Calculated properties

We ran DFT-HSE06 on orthorhombic SrMg2O3 (space group Immm, orthorhombic) and found that its mean electron effective mass is 0.39 electron masses.

When rhombohedral GaAl4P4Bi (space group R3m, rhombohedral) is calculated with PET-OMAD-S (machine-learned potential), the formation energy is -0.34 eV per atom.

When rhombohedral ZnPbO3 (space group R32, rhombohedral) is calculated with DFT (LDA), the calculated band gap is 0.00 eV.

When 15R-ZnS (space group R3m, rhombohedral) is calculated with DFT-HSE06, the calculated band gap is 3.44 eV. In experiments on ZnS (cubic, F-43m), the band gap is 3.8 eV (single crystal).

We ran DD-RSH-CAM on Sr2AlNbO6 (space group Fm-3m) (+3.6% uniaxial strain along [111], other dimensions held) and found that its calculated smallest direct gap is 5.764 eV.

We ran PET-OMAD-S (machine-learned potential) on tetragonal Y4Au3Zn (space group P4/mmm, tetragonal) (-2% (001) biaxial strain) and found that its energy relative to the unstrained cell is 6.396 meV/atom and its mean in-plane stress, positive in tension is -2.289 GPa.

We ran PET-OMat-S+D3(BJ) (machine-learned potential) on β-TeO2 (space group Pbca) (+0.8% uniaxial strain along [001]) and found that its volume is 15.2 Å³ per atom. Measurements on unstrained TeO2 (Pbca) find a volume of 15.36 Å³/atom (diffraction).

When tetragonal YFeB (space group P4/nmm, tetragonal) (+3% (001) biaxial strain) is calculated with MS1 (remark: doubtful), the volume is 16.2 Å³ per atom.

We ran DFT (LDA) on cubic MgScPdNi (space group F-43m, cubic) and found that its volume is 15.0 Å³ per atom.

When Zr4VGe3 (space group I4/mcm) is calculated with vdW-DF3-opt1, the density of states within about 0.4 eV of the Fermi level is 0.724 states/eV per atom.

When tetragonal Zr4Ir4FeCoNi2Al4 (space group I-42m, tetragonal) is calculated with DFT (LDA), the density of states within about 0.4 eV of the Fermi level is 0.583 states/eV per atom, the spin polarisation near the Fermi level is 8.96 % and the largest spin moment on one atom is 0.642 μB.

When tetragonal Zr8V (space group I4/mmm, tetragonal) is calculated with MACE-MPA-0 (machine-learned potential), the formation energy is 0.11 eV per atom.

When Ba2RuZnN (space group P4/mmm) is calculated with GAM, the density of states within about 0.2 eV of the Fermi level is 0.618 states/eV per atom, the shear modulus (Hill average) is 25.56 GPa, the Young's modulus (Hill average) is 64.79 GPa, the elastic constant C11 is 80.43 GPa, the elastic constant C12 is 6.70 GPa and the elastic constant C13 is 21.56 GPa.

When trigonal Hg2CdSeTe2 (space group P3m1, trigonal) is calculated with DFT-PBEsol, the elastic constant C44 is 12.02 GPa, the Poisson's ratio (Hill average) is 0.361, the longitudinal speed of sound in a polycrystal is 2.952 km/s, the transverse speed of sound in a polycrystal is 1.378 km/s and the elastic Debye temperature is 144.6 K.

We ran LDA (VWN) on TaCu6Al5 (space group Cmmm) and found that its density of states within about 0.4 eV of the Fermi level is 0.394 states/eV per atom.

We ran DFT-PBEsol on β-Mo2N (under uniaxial strain of +2.4% in the [110] direction) and found that its volume is 11.9 Å³ per atom. When unstrained Mo2N (I41/amd) is measured, the volume is 11.76 Å³/atom (diffraction).

We ran DFT-PBEsol on tetragonal CaZnSe2 (space group I-42d, tetragonal) and found that its hole mass (harmonic mean over directions) is 0.454 m_e.

When CO2-III is calculated with r2SCAN+D3(BJ) (remark: without LO-TO splitting), the highest zone-center phonon frequency is 2391 cm⁻¹. Measurements on CO2 (alpha-CO2 (cubic), Pa-3) find a highest zone-centre phonon of 2344 cm⁻¹ (film, 65 K, infrared transmission spectroscopy).

We ran DFT-PBEsol on hexagonal CeZnPb (space group P63/mmc, hexagonal) and found that its volume is 23.9 Å³ per atom.

When ScRh4In3 (space group R-3m) (+6.75% shear strain between [1-100] and [0001]) is calculated with HSEsol, the energy relative to the unstrained cell is 17.80 meV/atom and the shear stress is 5.356 GPa.

We ran DFT-HSE06 on tetragonal ZnCoS2 (space group P-4m2, tetragonal) and found that its calculated band gap is 2.84 eV.

When SrLaGaO4 (space group I4mm) (on the lattice of SrLaAlO4) is calculated with DFT-PBEsol (remark: without LO-TO splitting), the highest zone-center phonon frequency is 734 cm⁻¹. When unstrained SrLaGaO4 (alloy, I4/mmm) is measured, the highest zone-centre phonon is 663.2 cm⁻¹ (300 K, infrared reflectance fit).

When a freestanding sheet of Ge2Bi2S5 is calculated with TASK, the mean electron effective mass is 0.18 electron masses.

When B19 TiPt (space group Pmma, orthorhombic) is calculated with r2SCAN+rVV10, the reflectance at 589 nm is 48.41 %, the refractive index at 589 nm is 3.188, the extinction coefficient at 589 nm is 2.679, the refractive index at 193 nm is 1.569 and the extinction coefficient at 193 nm is 2.330.

We ran DFT-r2SCAN on monoclinic Ag3Au3In2 (space group C2, monoclinic) (+2% (001) biaxial strain) (remark: doubtful) and found that its density of states within about 0.4 eV of the Fermi level is 0.307 states/eV per atom and its energy relative to the unstrained cell is 3.238 meV/atom.

We ran r2SCAN+rVV10 on monoclinic CoRu5Sn6 (space group C2/m, monoclinic) and found that its volume is 19.2 Å³ per atom.

We ran DFT-r2SCAN on monoclinic Ru3CuAl4 (space group P2/m, monoclinic) and found that its density is 7.351 g/cm³, its mean distance to the nearest neighbour is 2.543 Å, its lattice constant a is 4.116 Å, its lattice constant b is 3.040 Å, its lattice constant c is 8.620 Å and its β of the conventional cell is 96.31 °.

When orthorhombic Cs2Te3 (space group Cmc21, orthorhombic) (under uniaxial strain of -2% in the [100] direction) is calculated with MACE-MPA-0 (machine-learned potential) (remark: doubtful: it relaxed to a cell whose proportions differ from the given one's by over 8%), the energy relative to the unstrained cell is 0.683 meV/atom and the uniaxial stress, positive in tension is -0.211 GPa.

When monoclinic MnFe5CoGe (space group P2/m, monoclinic) (P2/m-type order, 29% pairs of dissimilar atoms) is calculated with DFT-PBEsol, the net magnetic moment is 1.70 μB per atom.

When tetragonal RbAgC2 (space group P4/mmm, tetragonal) is calculated with PET-MAD-S 1.6+D3(BJ) (machine-learned potential), the bulk modulus is 32 GPa.

When BaCaMnCoO5 (space group I4/mmm) (+1% uniaxial strain along [001]) is calculated with DFT-r2SCAN, the mean transverse strain is -0.015 %.

When PbFeC2O6 (space group R-3m) is calculated with B1WC, the calculated band gap is 1.85 eV.